Computed values

formula; space group; system; functional; remark; result; experiment
Cu3Nb; Fm-3m, no. 225; -; r2SCAN; -; "density ρ 8.957 g cm⁻³; average nearest-neighbor distance 2.575 angstrom; unit cell dimension a 5.946 angstrom; average distance from the Nb site to its 8 nearest neighbors 2.575 angstrom"; -
In3AgIr2Y3; P-62m, no. 189; at 2 GPa; EV93; -; DOS within ~0.2 eV of E_F 0.629 states/eV per atom; -
CdAuLaCa; F-43m, no. 216; -; optB86b-vdW; -; "DOS within ~0.2 eV of E_F 0.729 states/eV per atom; average Fermi velocity 4.214 10⁵ m/s"; -
ordered Sn0.125Ge0.25Si0.625; Pmm2, no. 25; -; PBE0; -; theoretical VBM–CBM gap 1.52 eV; -
Zr2PbBaO6; Amm2, no. 38; -; PBEsol; -; formation energy per atom -3.00 eV atom⁻¹; -
CuAgRhY3Mg3; P-6, no. 174; -; r2SCAN; -; V/N 21.8 A^3/atom; -
ordered Mg0.4Cd0.2Zn0.4Se; I-4m2, no. 119; +3.6% uniaxial strain along [100]; PET-MAD-S 1.6 (machine-learned potential); -; V/N 25.6 A^3/atom; -
B20 AlPt; P2_13, no. 198; -0.8% uniaxial strain along [001]; PET-MAD-S 1.6 (machine-learned potential); -; "E(ε) − E(0) 0.586 meV/atom; uniaxial normal stress (compression negative) -1.604 GPa"; -
Hf2NiFeO6; R3, no. 146; -; PBEsol; doubtful: two programs disagree under PBEsol; formation energy per atom -2.39 eV atom⁻¹; -
KLaZr2O6; Amm2; -; BLYP; -; theoretical E_g^dir 3.517 eV; -
ordered ZrW0.5Mo0.5; P4mm, no. 99; -; r2SCAN; -; "DOS within ~0.2 eV of E_F 0.979 states/eV per atom; average Fermi velocity 3.575 10⁵ m/s"; -
ordered CuGaSe0.25S0.25Te1.5; Pm, no. 6; -; LDA; -; DOS within ~0.4 eV of E_F 0.426 states/eV per atom; -
NbAlO4; P2_12_12, no. 18; -; SevenNet-l3i5 (machine-learned potential); -; lowest optical phonon frequency at Γ (imaginary shown as negative) 92.29 1/cm; -
Co3CuAl3; R3m; +3% uniaxial strain along [0001], other dimensions held; r2SCAN; -; "DOS within ~0.2 eV of E_F 0.572 states/eV per atom; near-E_F spin polarization -48.06 %; maximum atom-resolved spin moment 2.013 μB"; -
PtPdTe4; Pca2_1, no. 29; -; r2SCAN; -; "density ρ 9.149 g cm⁻³; average nearest-neighbor distance 2.737 angstrom; unit cell dimension a 6.673 angstrom; unit-cell edge length b 13.29 angstrom; c 6.648 angstrom; average distance from the Te site to its 4 nearest neighbors 2.819 angstrom"; -
Li2Ba2AsBi; P-6m2, no. 187; -; PBE0; -; theoretical VBM–CBM gap 1.81 eV; -
ordered Mg0.4Hg0.6S0.4Te0.6; R3m, no. 160; -; r2SCAN; -; "density ρ 5.956 g cm⁻³; average nearest-neighbor distance 2.658 angstrom; unit cell dimension a 4.419 angstrom; c 54.28 angstrom; average distance from the Hg site to its 4 nearest neighbors 2.724 angstrom"; -
monoclinic benzene (C6H6); -; -; r²SCAN+D3(BJ); -; V/N 9.2 A^3/atom; volume 8.51 Å³/atom (296 K, diffraction)
Ni7LaO12; Im-3, no. 204; at 3 GPa; HSE06; -; maximum atom-resolved spin moment 1.125 μB; -
MgCr2VB4; Pmmm, no. 47; -; AM05; -; DOS within ~0.2 eV of E_F 0.435 states/eV per atom; -
ReLaNa2N4; I-4, no. 82; -; HSE06; -; theoretical VBM–CBM gap 2.76 eV; -
SnSrO3; Imma, no. 74; +2% biaxial strain in the (100) plane; PBEsol; -; "median optical transition energy E_med 7.889 eV; direction-averaged in-plane stress σ_ip (positive for tension) 5.806 GPa"; -
Pb2TiLiO6; I4/m, no. 87; -; SevenNet-0 (machine-learned potential); -; formation energy per atom -1.58 eV atom⁻¹; -
Mg3BeS4; I-42m, no. 121; on the lattice of BeCd3S4; r2SCAN; -; bulk modulus K 48 GPa; -
PbMn2Cl6; P-31m; +2% uniaxial strain along [0001], other dimensions held; r2SCAN; doubtful; hole eff. mass (directional harmonic avg.) 1.557 m0; -
VCo4Ga3; P4/mmm; -; PET-OMat-S (machine-learned potential); -; "VRH shear modulus G 61.43 GPa; Hill-averaged Young's modulus 164.5 GPa; elastic constant C11 207.3 GPa; elastic constant C12 151.7 GPa; elastic constant C13 150.6 GPa; elastic constant C33 211.9 GPa"; -
PbSnSr8O12; R-3, no. 148; +2% uniaxial strain along [11-20]; WC; -; theoretical E_g^dir 2.212 eV; -
beta-Si3N4; P6_3/m, no. 176; -2.4% uniaxial strain along [0001]; PBEsol+D3(BJ); -; "average electronic part of the relative permittivity 4.296; zero-frequency electronic refractive index (directional average) 2.073; refractive index difference n_e − n_o 0.000"; "unstrained Si3N4 (P63/m): electronic permittivity 4; unstrained Si3N4 (β, P63/m): refractive index 2.05 (at 589 nm, least principal value)"
ordered Cd0.4Hg0.6S; R3m, no. 160; -; PBEsol; -; V/N 25.2 A^3/atom; -
ordered GaP0.75As0.25; I-42m, no. 121; -; r2SCAN; -; "photon energy at which the absorption coefficient reaches 10 μm⁻¹ 2.767 eV; R(589 nm) 32.53 %; index of refraction at 589 nm 3.652; k (589 nm) 0.094; index of refraction at 193 nm 1.519; k (193 nm) 2.929"; -
Bi2NiSc; P4/nmm, no. 129; at 1.5 GPa; LDA; -; DOS within ~0.2 eV of E_F 0.631 states/eV per atom; -
CuTlThSe3; Cmcm, no. 63; -; MACE-MPA-0 (machine-learned potential); -; V/N 28.5 A^3/atom; volume 26.79 Å³/atom (100 K, diffraction)